Rh3Sn (Pm-3m) by r2SCAN meta-GGA -> calculated band gap 0.00 eV
BeSSe3Zn3 (R3m, rhombohedral) by GLLB-SC -> hole mass (harmonic mean over directions) 0.381 m_e
ordered Cd0.25Zn0.75O (I-42m, tetragonal), (100) surface plane, thickness t = 11.7 Å by HSE06 hybrid DFT -> ionization energy 7.20 eV
C2N2H5Cl (Cmc21, orthorhombic), isolated sheet, number of layers: 2 by rVV10 (remark: doubtful) -> electron affinity 3.46 eV
ordered Hf0.5Ti0.5Br3 (P-31m, trigonal) by MS-PBEl -> density of states within about 0.4 eV of the Fermi level 0.405 states/eV per atom, spin polarisation near the Fermi level 69.26 %
Ce2InPd2 (P4/mbm, tetragonal), (100) surface plane, thickness t = 3.8 Å by DFT (PBEsol) -> surface energy 1.41 J/m²
Mo2NiW3 (Amm2, orthorhombic), (110) surface plane, thickness t = 7.8 Å by HISS -> density of states within about 0.2 eV of the Fermi level 0.574 states/eV per atom
CaLa (P4/nmm) by WC (remark: doubtful: it includes the strain energy of another functional's geometry) -> formation energy 0.04 eV per atom
cristobalite-type germanium(IV) oxide (P41212, tetragonal), W-for-Ge substitution (WGe), 1-in-8 replacement by r2SCAN meta-GGA -> lattice constant a 4.976 Å, lattice constant c 7.380 Å, mean distance from the doped site to its 4 nearest neighbours 1.914 Å, change in volume per atom 2.753 %
AlPd2Sr (Pmmn, orthorhombic), (010) surface plane, thickness t = 3.4 Å by DFT-LDA -> work function 3.92 eV
indium monobismuthide, (010) thin film, ~8 Å thick, indexed on the ordered crystal's axes, outermost In replaced by Tl by HSE06 hybrid DFT -> calculated band gap 0.00 eV
beta-Nb2C (P-31m), Ce substituting for Nb, 1 in 18 by optB86b-vdW (remark: doubtful: it includes the strain energy of another functional's geometry) -> substitution energy 2.27 eV
Ag2GeHgSe3Te (Cm, monoclinic), (010) surface plane, thickness t = 4.2 Å by MS0 -> calculated band gap 1.83 eV
AlCa4Cu3 (Pmm2, orthorhombic), Li-for-Cu substitution (LiCu) (site 1 of 3), 1-in-12 replacement by HISS -> density of states within about 0.4 eV of the Fermi level 0.523 states/eV per atom
half-Heusler GePtTi (F-43m, cubic), Br-for-Ge substitution (BrGe), 1-in-8 replacement by r2SCAN+rVV10 -> substitution energy 3.75 eV
AgMgSn (I4/mmm, tetragonal), neutral B in an interstitial position (B_i), vs. pure elements, 30 atoms/cell by r2SCAN meta-GGA -> formation energy 2.36 eV
Co5Ir4 (I4/mmm, tetragonal), (110) surface plane, thickness t = 11.0 Å by DFT (PBEsol) -> density of states within about 0.2 eV of the Fermi level 1.555 states/eV per atom, spin polarisation near the Fermi level -23.57 %, largest spin moment on one atom 1.507 μB
Zr2Pt2GaSb (I-42d), (110) surface, 6.6 Å film by HSEsol -> calculated band gap 0.00 eV
CsS2Sc (P63/mmc, hexagonal) by r2SCAN meta-GGA -> volume 25.9 Å³ per atom
Na10OPd5S9 (P1, triclinic), pair in the middle configuration by HSE12 -> calculated widest gap near the Fermi level 2.505 eV, calculated gap between filled and empty levels 2.505 eV
YScNb2O8 (I-4) by DFT (PBEsol) (remark: doubtful) -> hole mass (harmonic mean over directions) 1.850 m_e
Cd2SeTe2Zn (Cmc21, orthorhombic), (010) surface plane, thickness t = 3.8 Å by HSE06 hybrid DFT -> surface energy 0.19 J/m²
RuAl2 (I4/mmm), Nb substituting for Al, 1 in 18 by optPBE-vdW -> substitution energy 1.61 eV
MgNNi (P4/mmm, tetragonal) by HSE06 hybrid DFT (remark: doubtful: it includes the strain energy of another functional's geometry) -> formation energy -0.38 eV per atom
Ag4Al5Ni (Pm, monoclinic), neutral vacant Al site (VAl) (site 4 of 5), 40 atoms/cell by HSE06 hybrid DFT -> density of states within about 0.4 eV of the Fermi level 0.236 states/eV per atom
metallic silver (Fm-3m, cubic) by DFT (PBEsol) -> volume 16.6 Å³ per atom; vs measured: volume = 16.87 Å³/atom (diffraction)
CdPbRb4SnZn (Cm, monoclinic) by DFT (PBEsol) (remark: doubtful: the gap is so narrow that the bands may be inverted) -> hole mass (harmonic mean over directions) 0.858 m_e
MgCdZn4S6 (P3m1), neutral Zn vacancy (site 2 of 4), 36-atom cell, from the pure elements by MACE-MPA-0 (machine-learned potential) -> formation energy 3.86 eV
BaO2Rb2 (C2/m, monoclinic) by HSE06 hybrid DFT -> calculated widest gap near the Fermi level 0.810 eV, calculated gap between filled and empty levels 0.810 eV
BaGeIr (P213, cubic) by DFT (PBEsol) -> lowest optical phonon at the zone centre (negative if imaginary) 44.77 cm⁻¹
As2Ge2Te5 (P-3m1, trigonal), W-for-As substitution (WAs), 1-in-8 replacement by HLE17 -> net spin moment of the cell 3 μB, largest spin moment on one atom 2.297 μB
Ba2Bi3LiO12Sr2 (Fmmm, orthorhombic) by r2SCAN meta-GGA -> volume 15.0 Å³ per atom